At the r2SCAN meta-GGA level, Sn5S2SeTe2 (R-3m) shows a ρ of 5.886 g/cm^3, an average nearest-neighbor distance ⟨d_NN⟩ of 3.003 Å, a unit cell dimension a of 4.303 Å, a unit-cell parameter c of 52.36 Å and an average of the 6 shortest interatomic distances from the Sn site of 3.039 Å.
According to r2SCAN meta-GGA, triclinic AgHg2InSe2S2 (P1) has a ρ of 6.499 g/cm^3, an average nearest-neighbor distance ⟨d_NN⟩ of 2.546 Å, a unit cell dimension a of 7.293 Å, a lattice parameter b of 7.320 Å and a unit-cell parameter c of 8.539 Å.
According to HSE06+D3, triclinic C8H9NSe (P-1) has a ρ of 1.623 g/cm^3, an average nearest-neighbor distance ⟨d_NN⟩ of 1.150 Å, a unit cell dimension a of 6.225 Å, a lattice parameter b of 7.903 Å, a unit-cell parameter c of 8.634 Å and an average distance from the Se site to its first coordination shell of 1.804 Å.
At the r2SCAN meta-GGA level, CaZnTi4O8 (Amm2) shows a ρ of 4.920 g/cm^3, an average nearest-neighbor distance ⟨d_NN⟩ of 2.040 Å, a unit cell dimension a of 10.03 Å, a lattice parameter b of 2.967 Å, a unit-cell parameter c of 9.644 Å and an average of the 6 shortest interatomic distances from the Zn site of 2.189 Å.
At the r2SCAN+D3(BJ) level, monoclinic ZrMo2Se8 (C2/m) shows a ρ of 5.427 g/cm^3, an average nearest-neighbor distance ⟨d_NN⟩ of 2.440 Å, a unit cell dimension a of 11.03 Å, a lattice parameter b of 7.653 Å, a unit-cell parameter c of 6.751 Å and an angle β between the conventional lattice vectors a and c of 100.9 °.
At the r2SCAN meta-GGA level, tetragonal Fe2TeS6 (P42/mnm) shows a ρ of 4.063 g/cm^3, an average nearest-neighbor distance ⟨d_NN⟩ of 2.278 Å, a unit cell dimension a of 5.698 Å, a unit-cell parameter c of 10.87 Å and an average of the 3 shortest interatomic distances from the S site of 2.414 Å.
According to DFT (PBEsol), trigonal Be3Zn3Se5Te (P3m1) has a ρ of 5.024 g/cm^3, an average nearest-neighbor distance ⟨d_NN⟩ of 2.313 Å, a unit cell dimension a of 3.853 Å, a unit-cell parameter c of 19.17 Å and an average of the 4 shortest interatomic distances from the Be site of 2.300 Å.
In experiments on HfSiS (P4/nmm), a = 3.52, c = 8 Å (tetragonal PbFCl type). According to DFT (PBEsol), tetragonal HfSiS (P4/nmm) has a ρ of 8.128 g/cm^3, an average nearest-neighbor distance ⟨d_NN⟩ of 2.580 Å, a unit cell dimension a of 3.506 Å, a unit-cell parameter c of 7.934 Å and an average of the 4 shortest interatomic distances from the S site of 2.630 Å.